* CO2 phase V: PET-OMAD-S (machine-learned potential) volume 7.6 Å³ per atom; vs lab value: CO2 (Pa-3): volume = 14.82 Å³/atom (150 K, diffraction)
* tetragonal CaSi2 (space group No. 139): PBEsol volume 22.2 Å³ per atom; vs lab value: CaSi2 (P-3m1): volume = 22.25 Å³/atom (diffraction)
* tetragonal Al2PAs (space group No. 115), +1.5% equibiaxial strain in (001): PET-MAD-S 1.6 (machine-learned potential) volume 22.0 Å³ per atom
* rutile IrO2, under an applied pressure of 4.5 GPa: PET-MAD-S 1.6 (machine-learned potential) volume 10.5 Å³ per atom; vs lab value: IrO2 (P42/mnm) at ambient pressure: volume = 10.68 Å³/atom (diffraction)